Simulation summary

Calculations on Na substituting for Ca in 6R-CaSi2 (space group R-3m) (1 in 8) with DFT-PBEsol yield a lattice parameter a of 3.841 Å, a unit-cell edge length c of 30.16 Å, an average distance from the dopant site to its 7 nearest neighbors of 3.037 Å and an atomic volume change ΔΩ/Ω_0 of 0.507 %.
Calculations on LiYCu4 (space group F-43m) with DFT-PBEsol yield a lattice parameter a of 7.047 Å.
Calculations on Al replacing Zn (6-fold site) in CaZn5 (space group P6/mmm) (3.33% Al-doped) with DFT-PBEsol yield a lattice parameter a of 5.299 Å, a unit-cell edge length c of 4.156 Å, an average distance from the dopant site to its 6 nearest neighbors of 2.600 Å and an atomic volume change ΔΩ/Ω_0 of 0.443 %.
In the lab, LaSn3 (Pm-3m) shows a = 4.77 Å (L1_2). Calculations on L12 LaSn3 (space group Pm-3m) with DFT-PBEsol yield a lattice parameter a of 4.732 Å.
With DFT-PBEsol, we obtain for a thin (010)-oriented layer of ordered PtGe0.5Si0.5 (slab thickness of about 12 Å, surface indexed in the ordered cell) a lattice parameter a of 3.652 Å, a lattice constant b of 5.662 Å, a nearest-neighbor distance averaged over all atoms of 2.408 Å and a thickness d from the bottommost to the topmost atom of 10.57 Å.
Experiment gives NiSi (Pnma) a = 5.182, b = 3.334, c = 5.619 Å (powder X-ray diffraction, on the paper's own axes) and a density of 5.93 g/cm³. Calculations on B31 NiSi with DFT-PBEsol yield a lattice parameter a of 5.113 Å, a lattice constant b of 3.355 Å, a unit-cell edge length c of 5.503 Å, a theoretical density of 6.106 g/cc, a nearest-neighbor distance averaged over all atoms of 2.263 Å and a smallest interatomic separation of 2.263 Å.
With PBE+D3(BJ), we obtain for P substituting for Te (3-fold site) in Bi2Te3 (space group R-3m) (1 in 21) a lattice parameter a of 4.349 Å, a unit-cell edge length c of 30.27 Å, an average distance from the dopant site to its 3 nearest neighbors of 2.740 Å and an atomic volume change ΔΩ/Ω_0 of -1.690 %.
Calculations on Al replacing Ge (site 6 of 6) in ordered GeSe0.5Te0.5 (space group P3m1) (1/18 substitution) with DFT (r2SCAN) yield a lattice parameter a of 4.079 Å, a unit-cell edge length c of 21.22 Å, an average distance from the dopant site to its 6 nearest neighbors of 2.764 Å and an atomic volume change ΔΩ/Ω_0 of -0.900 %.
Calculations on Ge replacing As (next to 1 Ga and 3 In) in In2Ga2PAs3 (space group R3m) (8.33% Ge-doped) with DFT (r2SCAN) yield a lattice parameter a of 4.115 Å, a unit-cell edge length c of 40.80 Å, an average distance from the dopant site to its 4 nearest neighbors of 2.536 Å and an atomic volume change ΔΩ/Ω_0 of -0.051 %.
With DFT-PBEsol, we obtain for ZnBi (space group Pbca) a lattice parameter a of 6.370 Å, a lattice constant b of 7.923 Å, a unit-cell edge length c of 8.278 Å, a theoretical density of 8.724 g/cc, a nearest-neighbor distance averaged over all atoms of 2.680 Å and a smallest interatomic separation of 2.635 Å.
With DFT-PBEsol, we obtain for Si replacing Sb in In3As2Sb (space group P3m1) (1/4 substitution) a lattice parameter a of 4.360 Å, a unit-cell edge length c of 10.80 Å, an average distance from the dopant site to its 4 nearest neighbors of 2.571 Å and an atomic volume change ΔΩ/Ω_0 of -2.306 %.
Calculations on Hf2ZrSe6 (space group P-31m) with PBE+D3(BJ) yield a lattice parameter a of 6.450 Å, a unit-cell edge length c of 6.071 Å, a theoretical density of 6.999 g/cc, a nearest-neighbor distance averaged over all atoms of 2.671 Å and an average interlayer spacing of 6.072 Å.
Calculations on Ag replacing Ti (site 2 of 2) in WTi4C5 (space group R-3m) (25% Ag-doped) with DFT-PBEsol yield a lattice parameter a of 3.094 Å, an average distance from the dopant site to its 6 nearest neighbors of 2.268 Å and an atomic volume change ΔΩ/Ω_0 of 3.305 %.
Calculations on Cl substituting for S (site 3 of 3) in KLaSiS4 (space group P21/m) (12.5% Cl) with DFT (r2SCAN) yield a lattice parameter a of 6.462 Å, a lattice constant b of 6.627 Å, a unit-cell edge length c of 8.949 Å, an average distance from the dopant site to its nearest neighbor of 2.904 Å and an atomic volume change ΔΩ/Ω_0 of 0.807 %.
With DFT-PBEsol, we obtain for ordered Sn0.1Ge0.7Si0.2 (space group Cm) a lattice parameter a of 6.988 Å, a lattice constant b of 4.035 Å and a unit-cell edge length c of 16.69 Å.
With DFT (r2SCAN), we obtain for Pb replacing Sn in KSnO3 (space group P4mm) (25% Pb-doped) a lattice parameter a of 3.805 Å, a unit-cell edge length c of 5.845 Å, an average distance from the dopant site to its 5 nearest neighbors of 2.120 Å and an atomic volume change ΔΩ/Ω_0 of 2.419 %.
Calculations on I replacing S (site 3 of 5) in Hf3ZrS5Se3 (space group Pm) (1/10 substitution) with PBE+D3(BJ) yield a lattice parameter a of 6.332 Å, a lattice constant b of 3.663 Å, a unit-cell edge length c of 12.10 Å, an average distance from the dopant site to its 3 nearest neighbors of 2.934 Å and an atomic volume change ΔΩ/Ω_0 of 3.004 %.
With DFT-PBE, we obtain for ordered TaAs0.5P0.5 (space group Imm2) a lattice parameter a of 3.379 Å, a lattice constant b of 3.420 Å and a unit-cell edge length c of 11.60 Å.
With DFT-PBE, we obtain for InAlSbBi (space group R3m) a lattice parameter a of 4.624 Å, a unit-cell edge length c of 22.61 Å, a theoretical density of 5.623 g/cc, a nearest-neighbor distance averaged over all atoms of 2.765 Å and a smallest interatomic separation of 2.697 Å.
With DFT (r2SCAN), we obtain for Cd5S2SeTe2 (space group Cm) a lattice parameter a of 7.589 Å, a lattice constant b of 4.381 Å and a unit-cell edge length c of 18.12 Å.
Calculations on SnGe2 (space group P3m1) with DFT (r2SCAN) yield a lattice parameter a of 4.234 Å and a unit-cell edge length c of 10.37 Å.
With DFT-PBE, we obtain for S replacing N in Ti3CN2 (space group P-3m1) (1/8 substitution) a lattice parameter a of 3.072 Å, a unit-cell edge length c of 7.517 Å, an average distance from the dopant site to its 6 nearest neighbors of 2.348 Å and an atomic volume change ΔΩ/Ω_0 of 4.694 %.
With PBE+D3(BJ), we obtain for Se replacing Te (site 2 of 3) in BiTe (space group P-3m1) (5.56% Se-doped) a lattice parameter a of 4.405 Å, a unit-cell edge length c of 23.67 Å, an average distance from the dopant site to its 6 nearest neighbors of 3.201 Å and an atomic volume change ΔΩ/Ω_0 of -1.042 %.
Calculations on ordered W0.5Mo0.5Te2 (space group Cm) with rVV10 yield a lattice parameter a of 14.40 Å, a lattice constant b of 3.605 Å, a unit-cell edge length c of 6.243 Å, a theoretical density of 8.183 g/cc, a nearest-neighbor distance averaged over all atoms of 2.766 Å and a conventional unit-cell parameter β of 98.31 °.